TiNbCN (I4̄m2, tetragonal) by GGA-PBEsol => average volume per atom 10.2 Å^3/atom
CaClI (C2/m, monoclinic), 1.5 GPa by PBEsol+D3 => average volume per atom 30.3 Å^3/atom
ScPtF₆ (P1̄, triclinic) by HSE06 => average volume per atom 15.3 Å^3/atom
zinc metasilicate (P1̄, triclinic) by optB88-vdW => average volume per atom 12.6 Å^3/atom [experiment: ZnSiO3 (C2/c): volume = 11.05 Å³/atom (diffraction)]
SrCaYAgSe₄ (P2/m, monoclinic) by r²SCAN => average volume per atom 26.3 Å^3/atom
RbBeP (P6̄m2, hexagonal) by PET-OMAD-S (machine-learned potential) => average volume per atom 21.7 Å^3/atom
LaZr₃ (P6̄m2, hexagonal) by PET-OMat-S (machine-learned potential) => average volume per atom 25.8 Å^3/atom
RhSi2 (I4/mcm) by LDA => average volume per atom 13.7 Å^3/atom
ScAlSi (I4₁md, tetragonal) by GGA-PBEsol => average volume per atom 18.0 Å^3/atom
Na₃LuBr₆ (R3, rhombohedral) by WC => average volume per atom 30.3 Å^3/atom
V2Fe (P-3m1), at 5 GPa by r²SCAN-L => average volume per atom 11.8 Å^3/atom
Ag₂Bi₂O₂SSe (P4mm, tetragonal) by BEEF-vdW => average volume per atom 19.4 Å^3/atom
tin(II) oxide (Fm3̄m, cubic) by MACE-MPA-0 (machine-learned potential) => average volume per atom 17.5 Å^3/atom [experiment: SnO (P4/nmm): volume = 17.48 Å³/atom (diffraction)]
alpha-cristobalite silicon(IV) oxide by HSE06 => average volume per atom 15.1 Å^3/atom [experiment: volume = 14.27 Å³/atom (296 K, diffraction)]
CsRb₃TeHI (Imm2, orthorhombic) by GGA-PBEsol => average volume per atom 41.2 Å^3/atom
CuAu-ordered GaAlN₂, 16 GPa by LDA => average volume per atom 10.0 Å^3/atom
Cu₂GaBS₄ (I4̄, tetragonal), +4.5% [100] uniaxial strain by GGA-PBEsol => average volume per atom 16.1 Å^3/atom
Ca₂RhAl₃ (R3̄m, rhombohedral) by GGA-PBEsol => average volume per atom 19.2 Å^3/atom
Na₂In₂Se₃Te (C2, monoclinic) by SevenNet-l3i5 (machine-learned potential) => average volume per atom 33.7 Å^3/atom
In₃Al₂Ga₂SbAs₆ (Cm, monoclinic) by HSE06 => average volume per atom 26.0 Å^3/atom
tricalcium dinitride (P3̄m1, trigonal), (101̄0)-plane biaxial strain: -2.4% by r²SCAN => average volume per atom 16.9 Å^3/atom
Pd3HgO6 (Cmmm) by GGA-PBEsol => average volume per atom 11.6 Å^3/atom
CaInF₆ (Fm3̄m, cubic) by PET-MAD-S 1.6 (machine-learned potential) => average volume per atom 20.0 Å^3/atom
Cs2PbBr4 (C2/m), -1% biaxial strain in the (010) plane by r²SCAN => average volume per atom 40.0 Å^3/atom